DFT results

| crystal | symmetry | system | theory | remark | V/N [Å³/atom] | observed |
|---|---|---|---|---|---|---|
| alpha-GeTe | R3m | +1.2% uniaxial strain along [0001] | PBE | - | 29.2 | unstrained GeTe (Fm-3m): volume = 27.16 Å³/atom (diffraction) |
| AgNaSe | P4/nmm | -0.75% (001) biaxial strain | PBE | - | 22.4 | - |
| Al2CuAgNi2 | Amm2 | +3.6% (001) biaxial strain | EAM (force field) | doubtful: it relaxed to a cell whose proportions differ from the given one's by over 8% | 17.2 | - |
| bcc Nb | - | under 5 GPa | r2SCAN | - | 17.5 | Nb (Im-3m) at ambient pressure: volume = 17.98 Å³/atom (diffraction) |
| Fe3Co3Pb2C2 | Pmmm | - | PBEsol | - | 11.5 | - |
| Ni2FeMn | Pmmm | -3.6% (001) biaxial strain | MEAM (force field) | - | 11.2 | - |
| wurtzite MgO | - | under 6 GPa | rigid-ion Morse (force field) | - | 10.9 | MgO (Fm-3m) at ambient pressure: volume = 9.34 Å³/atom (296 K, diffraction) |
| rock-salt GaN | - | -3% (001) biaxial strain | SevenNet-0+D3(BJ) (machine-learned potential) | - | 9.4 | unstrained GaN (P63mc): volume = 11.52 Å³/atom (diffraction) |
| RbKNb2O6 | P4/mmm | -0.8% uniaxial strain along [001] | SevenNet-l3i5 (machine-learned potential) | - | 13.5 | - |
| 2H-SiC | - | -1.5% (0001) biaxial strain | PBE | - | 10.2 | unstrained SiC (P63mc): volume = 10.34 Å³/atom (diffraction) |
| antiperovskite SnCa3O | Pm-3m | - | PBEsol | - | 21.9 | volume = 22.59 Å³/atom (diffraction) |
| TaLuO4 | P2/c | -3% (001) biaxial strain | PBE | - | 12.0 | unstrained TaLuO4 (P2/c): volume = 11.92 Å³/atom (diffraction) |
| CGeSi14 | P-42m | - | PBEsol | - | 18.8 | - |
| SiO2 | C2221 | - | BKS (force field) | - | 14.8 | volume = 15.08 Å³/atom (diffraction) |
| BiScNa2Sb | P4/nmm | +0.8% (001) biaxial strain | PET-OMat-S (machine-learned potential) | - | 31.9 | - |
| Ge5SiN8 | F-43m | - | PBEsol | - | 9.7 | - |
| Ti2ZrN3 | P-3m1 | under 7.5 GPa | r2SCAN | - | 10.1 | - |
| Pb2Rh3Se2 | R-3m | under 8 GPa | PBEsol | - | 18.2 | - |
| Al2ScInN4 | P3m1 | under 6 GPa | PBE | - | 12.5 | - |
| NbTiGe2 | Cmmm | - | PBEsol | - | 16.0 | - |
| CrCu4NaF12 | Cmmm | - | PBE+U | - | 12.5 | - |
| columbite TiO2 | - | - | optB88-vdW | - | 10.4 | TiO2 (P42/mnm): volume = 10.41 Å³/atom (diffraction) |
| Ni2Pd | Immm | -1% (010) biaxial strain | SevenNet-l3i5 (machine-learned potential) | - | 12.5 | - |
| Sr2SnTiO6 | I4/m | - | PBEsol | - | 12.5 | - |
| cubic BaSnO3 | Pm-3m | - | RPBE | - | 15.0 | volume = 13.87 Å³/atom (diffraction) |
| Ga2PSb | P3m1 | - | PBE | - | 25.3 | - |
| Y3ScO6 | Cm | - | MACE-MPA-0 (machine-learned potential) | - | 13.4 | - |
| GaSc2YN4 | C2/m | - | PBEsol | - | 11.6 | - |
| Sr3AsSb | Pm-3m | under 2 GPa | PBEsol | - | 36.1 | - |
| Nb3Zr2C2N3 | I4mm | +1.5% (100) biaxial strain | PET-MAD-S 1.6 (machine-learned potential) | - | 11.9 | - |
| gamma′-AlNi3 | Pm-3m | - | LDA | - | 10.6 | - |
| GaP | R-3m | - | GFN1-xTB (tight binding) | - | 23.6 | GaP (F-43m): volume = 20.24 Å³/atom (diffraction) |